Computed values

ScNi2Ga [Fm-3m]; r²SCAN; V/N 13.4 A^3/atom; vs experiment: volume 13.67 Å³/atom (diffraction)
Na5LiSi2O7 [P1]; r²SCAN; V/N 12.1 A^3/atom
RbNbO3 [I4/m]; r²SCAN; V/N 29.4 A^3/atom; vs experiment: RbNbO3 (P-1): volume 17.27 Å³/atom (diffraction)
LiMnCl4 [Fdd2]; r2SCAN+U; V/N 21.7 A^3/atom